Simulation summary

cubic Co<sub>4</sub>N (space group Pm-3m) by r2SCAN+rVV10 => calculated band gap 0.00 eV
trigonal Pd<sub>9</sub>AlSn<sub>2</sub> (space group P-3m1) by PET-OMAD-S (machine-learned potential) => modulus of rigidity (Hill average) 60.84 GPa, Hill-averaged Young's modulus 162.4 GPa, maximum zone-centre vibrational frequency of the computational cell 225.6 cm^-1, alloy formation enthalpy from the Pm-3m parent compounds Pd<sub>3</sub>Sn and Pd<sub>3</sub>Al -0.877 meV atom⁻¹, ν (Hill average) 0.335, polycrystalline longitudinal sound velocity 4.689 km s⁻¹
tetragonal In<sub>2</sub>CS (space group P-4m2) by DFT-PBEsol => elastic modulus C<sub>13</sub> 66.94 GPa, elastic modulus C<sub>33</sub> 125.0 GPa, elastic modulus C<sub>44</sub> 42.29 GPa, ν (Hill average) 0.311, polycrystalline longitudinal sound velocity 4.930 km s⁻¹, aggregate shear-wave velocity V<sub>S</sub> 2.581 km s⁻¹
cubic TiRuRhSn (space group F-43m) by r2SCAN-L => calculated band gap 0.00 eV
orthorhombic GaAlB<sub>2</sub>As<sub>4</sub> (space group Amm2) by TASK => orientationally averaged effective hole mass (harmonic average) 0.201 m0
PdPt5Ag2 (space group Immm), -0.8% uniaxial strain along [001] by rMS-RPBEl => electronic density of states near the Fermi level (within about 0.2 eV) 0.946 states/eV per atom, E<sub>strain</sub> 0.480 meV atom⁻¹, uniaxial stress (tension positive) -1.220 GPa
cubic Zr<sub>2</sub>PdAu (space group Fm-3m) by DFT-PBEsol => min. optical phonon freq. at Γ (imag. as negative) 49.62 cm^-1
monoclinic RbTlCuAuI<sub>4</sub> (space group C2) by DFT-PBEsol (remark: without LO-TO splitting) => highest Γ-point phonon frequency 249 cm^-1
orthorhombic VCrB<sub>2</sub> (space group Amm2), pressurized to 2.5 GPa by HSE12s (remark: without LO-TO splitting) => highest Γ-point phonon frequency 815 cm^-1
hexagonal CsAcSe<sub>2</sub> (space group P6<sub>3</sub>/mmc), ε<sub>biax</sub> = +1.6% in the (11-20) plane by DFT (r2SCAN) => unit cell dimension a 4.665 angstrom, unit-cell parameter c 17.11 angstrom, mass density 5.405 g/cm³, mean distance to the closest neighbouring atom 3.293 angstrom, shortest bond length from Cs to its first coordination sphere 3.729 angstrom, first-shell Cs bond distance (max.) 3.748 angstrom
cubic CoSnSi (space group F-43m), using the CoAlSi cell parameters by DFT (r2SCAN) => magnetic moment 0.00 μ_B/atom
rhombohedral Rb<sub>2</sub>TaNbO<sub>6</sub> (space group R3m), using the K<sub>2</sub>TaNbO<sub>6</sub> cell parameters by DD-r2SCANH => calculated band gap 3.70 eV
fluorite-type SrCl2 (space group Fm-3m), -1.2% biaxial strain in the (111) plane by hybrid DFT (HSE06) => calculated band gap 6.51 eV; vs expt.: unstrained SrCl2 (Fm-3m): band gap = 7.5 eV (Cl K and L2)
orthorhombic Sn<sub>2</sub>OFBr (space group Cmme), [010], [001] shear strain component = +3.6% by DFT (LDA) => E<sub>strain</sub> 1.544 meV atom⁻¹, σ<sub>shear</sub> 0.725 GPa
orthorhombic Cu<sub>2</sub>CdGeS<sub>2</sub>Se<sub>2</sub> (space group Fmm2), ε<sub>biax</sub> = -3.6% in the (001) plane by CAM-B3LYP => volume per atom 21.3 Å3/atom
tetragonal LaTiZnGe<sub>2</sub> (space group I-4m2) by PET-OMat-S (machine-learned potential) => incompressibility 80 GPa
Pb2CaMoO6 (space group C2/m) by SevenNet-0+D3(BJ) (machine-learned potential) => modulus of rigidity (Hill average) 33.19 GPa, Hill-averaged Young's modulus 89.65 GPa, ν (Hill average) 0.351, polycrystalline longitudinal sound velocity 4.407 km s⁻¹, aggregate shear-wave velocity V<sub>S</sub> 2.113 km s⁻¹, Debye temperature from elastic constants 290.5 K
monoclinic Li<sub>2</sub>YScSe<sub>2</sub>S<sub>2</sub> (space group P2/m) by DFT (r2SCAN) => ΔH<sub>f</sub> -1.99 eV/atom
tetragonal BaNiRhP<sub>2</sub> (space group I-4m2) by MS-B86bl => electronic density of states near the Fermi level (within about 0.2 eV) 0.802 states/eV per atom
tetragonal Rb<sub>5</sub>NaSOTe (space group P4mm) by DFT-PBEsol (remark: doubtful) => orientationally averaged electronic relative permittivity ε<sub>r</sub>,∞ 3.284, long-wavelength refractive index n<sub>∞</sub> averaged over polarisation directions 1.812
cubic MgO<sub>2</sub> by DFT-PBEsol => calculated band gap 3.87 eV; vs expt.: MgO2 (Pa-3): optical gap = 4.41 eV (nanostructure, UV-Vis absorption)
cubic Ga<sub>4</sub>As<sub>3</sub>P (space group P-43m) by DFT (r2SCAN) => maximum zone-centre vibrational frequency of the computational cell 341.6 cm^-1, alloy formation enthalpy from the F-43m parent compounds GaP and GaAs 5.897 meV atom⁻¹
tetragonal YInOSe<sub>2</sub> (space group P4/nmm) by DFT-PBEsol => mass density 6.053 g/cm³, mean distance to the closest neighbouring atom 2.453 angstrom, unit cell dimension a 3.933 angstrom, unit-cell parameter c 13.40 angstrom, mean distance between the yttrium site and the 4 closest atoms 2.248 angstrom
monoclinic Cu<sub>2</sub>Sc<sub>2</sub>STe<sub>3</sub> (space group C2) by DFT (r2SCAN) => shortest bond length from S to its first coordination sphere 2.261 angstrom, first-shell S bond distance (max.) 2.436 angstrom
trigonal YCuTe<sub>2</sub> (space group P3m1) by M11 => calculated band gap 5.67 eV; vs expt.: YCuTe2 (low-temperature trigonal, P-3m1): band gap = 0.6 eV (ceramic)
rhombohedral NaBiSe<sub>2</sub> (space group R-3m) by DD-r2SCANH+SOC => calculated band gap 1.28 eV
orthorhombic V<sub>3</sub>Au (space group Cmmm) by DFT (r2SCAN) => mass density 10.15 g/cm³, mean distance to the closest neighbouring atom 2.572 angstrom, unit cell dimension a 3.177 angstrom, unit-cell parameter b 4.239 angstrom, unit-cell parameter c 8.497 angstrom, mean distance between the gold site and the 8 closest atoms 2.705 angstrom
SnSiS4 (space group I-4) by PET-OMAD-S (machine-learned potential) => mean phonon thermal conductivity κ<sub>ph</sub> at a temperature of 300 K 2.853 W m⁻¹ K⁻¹, κ<sub>lat</sub> ⊥ c at room temperature 2.617 W m⁻¹ K⁻¹, lattice thermal conductivity κ<sub>L</sub> along c at room temperature 3.326 W m⁻¹ K⁻¹, directionally averaged lattice thermal conductivity at room temperature without isotope scattering 2.888 W m⁻¹ K⁻¹
tetragonal TiZrCrRu (space group P4mm) by rev-vdW-DF2 => calculated band gap 0.00 eV
tetragonal ScAgO (space group P4/nmm) by DFT-PBEsol => incompressibility 88 GPa
tetragonal AlBAs<sub>2</sub> (space group P-4m2), ε<sub>biax</sub> = -1.5% in the (001) plane by hybrid DFT (HSE06) => min. optical phonon freq. at Γ (imag. as negative) 78.96 cm^-1
KBrCl2 (space group R-3m), +4.5% shear strain between [1-100] and [0001] by r2SCAN+rVV10 => E<sub>strain</sub> -0.288 meV atom⁻¹, σ<sub>shear</sub> -0.051 GPa